Computed values

V_O near an interface of Hf₀.₅Zr₀.₅O₂/SiO₂/Si(001) (1.1 Å into the amorphous Hf0.5Zr0.5O2 from interface 2, the first interface of SiO2 with Hf0.5Zr0.5O2, total charge +1, reaction: H in the O vacancy → the vacancy + H on a nearby anion) was studied in r2SCAN + harmonic transition-state theory (remark: one path at one site in one model; only H's modes are counted, with one too many at the saddle; no tunnelling; not checked against measurements), where its kf,H/kf,D at 125 °C equals 0.6, its kf,H/kf,D at 400 °C equals 0.8, its reverse-rate isotope ratio, H over D, at T = 125 °C equals 1.8 and its reverse-rate isotope ratio, H over D, at T = 400 °C equals 1.4.
Within PBEsol, wurtzite AlN alloyed with La at 16.7% of the cation sites ((0001) film, +1% epitaxial strain, one Al₄₀La₈N₄₈ SQS supercell, single-domain state) (remark: not checked against measurements) is found to have a stiffness matrix element C11 of 259 GPa, a stiffness matrix element C12 of 118 GPa, a stiffness matrix element C13 of 102 GPa, a stiffness matrix element C33 of 269 GPa and a stiffness matrix element C44 of 76 GPa.
Within r²SCAN, Ga (space group Cmcm) (remark: the lattice has imaginary phonons at 295 K in one or more functionals) is found to have an a-axis lattice constant of 2.740 Å, a cell parameter along the b axis of 7.9347 Å and a unit cell dimension c of 3.3382 Å. As measured, it has a = 2.9, b = 8.13, c = 3.17 Å (257 K, diffraction, on the paper's own axes).
gaseous MoCpH(CO)2 (name: dicarbonyl(cyclopentadienyl)hydridomolybdenum) was studied in r2SCAN-D4//ωB97X-D3(BJ) (remark: not checked against measurements; a ground state's spin is unsure), where its vertical ionization energy equals 7.51 eV, its ionization energy (adiabatic) equals 7.28 eV, its E(neutral) − E(anion) with both at the neutral equilibrium geometry equals 1.47 eV and its AEA equals 1.94 eV.
Within RPBE, NO adsorbed on Ru(0001)-(2×2)-O with 0.25 ML O in hcp hollows (adsorbed as the whole molecule, 0.99 per square nanometre) (remark: not checked against measurements) is found to have an adsorption energy, defined as E(adsorbate/surface) − E(surface) − E(free adsorbate) of -2.21 eV.
The reaction MoOF4 → MoF4* + O* at a full inhibitor layer of acetylacetone (enol) (bound by Hacac → C5H7O2* + ½ H2; 3.3 per nm²) on bare Mo(110) (1.54 nm² cell, gas at 10 Pa) was studied in transition-state theory on optB88-vdW//r2SCAN+rVV10 (remark: not checked against measurements; each molecule is taken to wait as the bound ion; from a constrained structure, not a true saddle; the adsorbed precursor is ionized, so this holds only at about one per cell; with estimated vibrations), where its common logarithm of the forward reaction rate coefficient (per second, from the adsorbed state) at 400 °C equals 0.4.
the gas-phase dissociation SiF2(NHMe)⁺ → SiF(NHMe) + F⁺ was studied in ωB97M-V//ωB97X-D3(BJ) (remark: not checked against measurements), where its E_diss at 0 K equals 14.57 eV.
wurtzite-type AlN (biaxially strained (+3%) (0001) film, coherent polarization reversal through the layered hexagonal phase) was studied in PBEsol (remark: not checked against measurements), where its activation barrier for ferroelectric switching equals 183.5 meV per formula unit.
A Pt_Hf center in Hf1 O4 Zr1 (space group Pc) (total magnetization (μB): 1 for q = -1, 0 for q = -2, metastable minimum for q = -2) was studied in DD-r2SCAN (remark: one vibration describes it poorly; such values missed their lab check), where its S (q = -1, from the q = -2 geometry) equals 42, its effective phonon energy at charge -1, -1/-2 configuration coordinate equals 29 meV, its S (q = -2, from the q = -1 geometry) equals 44, its effective phonon energy at charge -2, -1/-2 configuration coordinate equals 30 meV and its photoluminescence linewidth at 0 K for recombination of a conduction-band electron with the defect in charge state -1 equals 0.53 eV.
Within PBEsol, As1 B1 (space group F4̄3m) (under (111)[1̄1̄2] shear, all other stress components relaxed) (remark: not checked against measurements) is found to have a shear strain (engineering) at peak stress of 24.5 %.
Within RPBE on rescaled r2SCAN geometries, a free-standing 0.62 nm diameter [110] nanowire of CuAl2 (space group I4/mcm) (18 atoms per repeat, as Al12Cu6) (remark: this method missed its lab check on elements' work functions; run without spin, though it may be magnetic) is found to have a work function of 4.10 eV.
Within r2SCAN ΔSCF on HSE06 geometries, an Al atom (bonded to 5 O at 1.79 to 1.98 Å; 0.8 Å into the amorphous Al2O3 from the interface) in a stack of amorphous Al₂O₃ film on amorphous In₃GaZn₂O₈ (remark: atoms' shifts narrowly missed their lab check; one small model of the interface; the frozen core made Al's shifts 12% off in test molecules) is found to have an Al 2p XPS peak shift towards higher binding energy from the average position inside the amorphous Al₂O₃ of 0.29 eV.
Within optB88-vdW//rev-vdW-DF2, the surface step SiH₃OC(CH₃)(CHC(CH₃)(O))* → SiH₂OC(CH₃)(CHC(CH₃)(O))* + H* on the Rh(111) surface (remark: the same calculation in rev-vdW-DF2 missed its lab check; the path may rise further; the barrier may be far too high, as the path may not begin at the reactant's lowest pose; it probably has a faster way to split; only an estimate, as no saddle converged; a reactant or product has no intact minimum; further bonds break past the saddle) is found to have a saddle-point energy with respect to the gaseous reactant of -0.93 eV.
Al1 Cu1 Pt2 (space group P4/mmm) (cell and coordinates from the r²SCAN meta-GGA) was studied in r2SCAN + Boltzmann transport with a constant relaxation time (remark: this method missed its lab check on Hall coefficients for a constant mean free path), where its weak-field ordinary Hall coefficient at 295 K with the magnetic field along the a axis equals 3.30 ×10⁻¹⁰ m³/C, its normal Hall coefficient at 295 K in a weak magnetic field parallel to c (negative for n-type conduction) equals 9.32 ×10⁻¹⁰ m³/C and its ordinary RH at 295 K (low-field limit, directional average, negative if electron-like) equals 5.31 ×10⁻¹⁰ m³/C.
Mo1 Ni1 P2 (space group P6₃/mmc) (cell and coordinates from the r²SCAN meta-GGA) was studied in PBEsol + Boltzmann transport with a constant mean free path (remark: not checked against measurements), where its transverse orbital magnetoresistance Δρ/ρ at Bλ = 100 T nm (averaged over three axes) equals 1.1 %, its transverse orbital magnetoresistance Δρ/ρ at Bλ = 1000 T nm (averaged over three axes) equals 53 %, its longitudinal Lorentz-force magnetoresistance Δρ/ρ0 (three-axis mean, B × mean free path = 100 T nm) equals 0.54 % and its longitudinal Lorentz-force magnetoresistance Δρ/ρ0 (three-axis mean, B × mean free path = 1000 T nm) equals 12 %.
Within r2SCAN with HSE06 band edges, a Fᵢ center in B1 MgO (remark: a lower state may be missing; such peaks were too low in GaN) is found to have an emission peak energy for radiative electron capture in charge state 0 of 1.54 eV.
Nb1 Ni1 P2 (space group Pnma) (r2SCAN-relaxed structure, b < a < c) was studied in LAK + Boltzmann transport with a constant mean free path (remark: not checked against measurements), where its transverse orbital magnetoresistance Δρ/ρ at Bλ = 100 T nm (averaged over three axes) equals 2.3 %, its transverse orbital magnetoresistance Δρ/ρ at Bλ = 1000 T nm (averaged over three axes) equals 60 %, its longitudinal Lorentz-force magnetoresistance Δρ/ρ0 (three-axis mean, B × mean free path = 100 T nm) equals 0.88 % and its longitudinal Lorentz-force magnetoresistance Δρ/ρ0 (three-axis mean, B × mean free path = 1000 T nm) equals 20 %.
an unsupported (100) thin film of brookite-phase TiO₂ with 6 cation layers (indexed using lattice parameters 9.2, 5.4 and 5.1 Å, applied biaxial strain of -2%, nothing adsorbed) was studied in one-shot HSE06 on r2SCAN+rVV10 orbitals and geometries (remark: not checked against measurements; the k-mesh can miss a band edge), where its average ionization potential of the two surfaces equals 8.74 eV.
H2 adsorbed on a-Al₂O₃ (OH coverage 7.2 nm⁻²) after Ru(dmbd)(CO)₃(g) → Ru(dmbd)(CO)₂(ads) + CO(g) (lateral cell area: 1.11 nm²) was studied in r2SCAN+rVV10 (remark: one patch of a glass that a learned potential made; the slab has a lower form), where its closest H···H contact between the adsorbed molecule and the surface equals 2.42 Å and its net Bader charge of the adsorbed molecule equals 0.00 e.
Within transition-state theory on rev-vdW-DF2//r2SCAN+rVV10, the reaction [C4H7O]* + Ru(tmm)(CO)3 → [C4H7O]Ru(tmm)(CO)2* + CO (Ru(tmm)(CO)3 = tricarbonyl(trimethylenemethane)ruthenium) at a full inhibitor layer of butanal (bound by butanal → C4H7O* + ½ H2; 4.0 per nm²), less one molecule per cell, on W (110), bare (surface cell area 1.48 nm², p = 10 Pa) (remark: not checked against measurements; from a constrained structure, not a true saddle; with estimated vibrations) is found to have a common logarithm of the forward reaction rate coefficient (per second, from the adsorbed state) at 250 °C of 4.6.
AlMe3 adsorbed on bare monoclinic WO3(001) (adsorbed as the whole molecule, 0.92 per square nanometre) was studied in HSE06-D3//r2SCAN+rVV10 (remark: not checked against measurements; the gap nearly closes, so it's sensitive to the cell and method; counts from the monomer, though the vapour can be largely dimers; at best metastable, as a reacted form is lower in r2SCAN+rVV10), where its adsorption energy, defined as E(adsorbate/surface) − E(surface) − E(free adsorbate) equals -1.09 eV.
Within r2SCAN+rVV10, wurtzite GaN with Sc on 8.33% of the cation sites (stress-free, one quasi-random Ga44Sc4N48 cell, single domain) (remark: not checked against measurements) is found to have a stiffness matrix element C11 of 339 GPa, a stiffness matrix element C12 of 139 GPa, a stiffness matrix element C13 of 109 GPa, a stiffness matrix element C33 of 353 GPa and a stiffness matrix element C44 of 90 GPa.
gaseous FeH(CO)2 (name: dicarbonylhydridoiron) was studied in ωB97M-V//ωB97X-D3(BJ) (remark: not checked against measurements; a ground state's spin is unsure), where its vertical ionization energy equals 7.89 eV.
wurtzite Al0.75Sc0.25N with B on 8.33% of the cation sites ((0001) film at +1% biaxial strain, one quasi-random Al32Sc12B4N48 cell, single domain) was studied in r2SCAN+rVV10 (remark: not checked against measurements), where its piezoelectric stress constant e33 equals 2.55 C m⁻², its piezoelectric stress constant e31 equals -0.56 C m⁻², its piezoelectric stress constant e15 equals -0.18 C m⁻² and its effective piezoelectric stress coefficient e31,f of a clamped film equals -1.96 C m⁻².
Within HSE06, a Feᵢ center in 2H-WSe₂ (space group P6₃/mmc) (remark: a lower state may be missing; less sure for a partly filled d or f shell; a charge may not be stable; this method missed its lab check) is found to have a (+2/+1) defect level above the top of the valence band of 0.02 eV and a (+2/+1) defect level below the bottom of the conduction band of 1.49 eV.
interstitial hydrogen close to the interface of a-HfO₂ on 1L WSe₂ (distance to interface 2 = 6.7 Å, in a-HfO₂, CN(O) = 1 at q = +1, CN(Hf) = 2 at q = -1) was studied in HSE06+D3(BJ) (remark: one site in one model; shallow levels aren't counted), where its equilibrium charge state at EF = E_VBM of monolayer WSe₂ equals 1 e and its energetically favored charge state for a Fermi energy at the bottom of the conduction band of single-layer WSe₂ equals -1 e.
The B_Si-Cᵢ associate in 4H-SiC (space group P6₃mc) (4H polytype, charge -1, Cs symmetry, local vibrational mode: the 3rd highest of 3, mostly of atoms other than the defect's C and B, in a phonon gap) was studied in PBEsol at r2SCAN's lattice (remark: its lab check passed, but had no case like this), where its harmonic vibrational frequency equals 703 1/cm.
The Sn_Si-V_O associate in quartz (SiO₂) (space group P3₂21) (charge -1, spin 1/2, about C1 symmetry, nucleus: O with 1 Si at 1.58 Å and 1 Sn at 2.02 Å, 2.02 Å from the atom with the most spin) was studied in PBEsol on HSE06 geometries, where its ¹⁷O A_iso equals -29.0 MHz, its oxygen-17 anisotropic hyperfine constant b, defined by A∥ = a + 2b equals -4.24 MHz, its ¹⁷O nuclear quadrupole coupling e²Qq/h equals -4.24 MHz and its net unpaired spin inside the atomic Voronoi polyhedron equals 0.029 electrons.
Within ωB97M-V without VV10//ωB97X-D3(BJ), gaseous MnMe(CO)4 (name: tetracarbonyl(methyl)manganese) (remark: not checked against measurements) is found to have an isotropic static electronic polarizability of 15.6 Å^3.
regular Hf-O bond near the a-HfO₂/a-InGaZn₄O₇ interface (0.9 Å into the amorphous HfO2 from interface 1, total charge 0, reaction: Hf-O + H2 → Hf-H + H-O) was studied in RPBE (remark: one path at one site in one model; not checked against measurements), where its apparent activation energy relative to the separated neutral site and gas-phase H₂ equals 1.86 eV and its formation energy of the final state from the neutral site and gas-phase H₂ equals 1.06 eV.
the SiHCl₂–MoSi₂(110) adsorption system (tetragonal substrate, molybdenum/silicon surface termination) was studied in rev-vdW-DF2 (remark: this method missed its lab check), where its reaction energy to form it from the gases HCl, SiH₄ and H₂ equals -3.06 eV.
Within ωB97M-V/C-PCM//B3LYP-D4, the reaction of the F⁻ anion with SiF₃–OSiH₃ (model compound for SiO₂) that cleaves the Si–O linkage in water (with 3 extra explicit water molecules and 1 M etchant, via an associative route) (remark: this method missed its lab check; rough, as its top isn't a saddle) is found to have a Gibbs energy of activation at 25 °C taken as the largest increase from the reactants or any preceding minimum of 43.2 kJ mol⁻¹ and a log10 of the per-bond transition state theory rate in s⁻¹ at 25 °C in 1 M etchant of 5.2.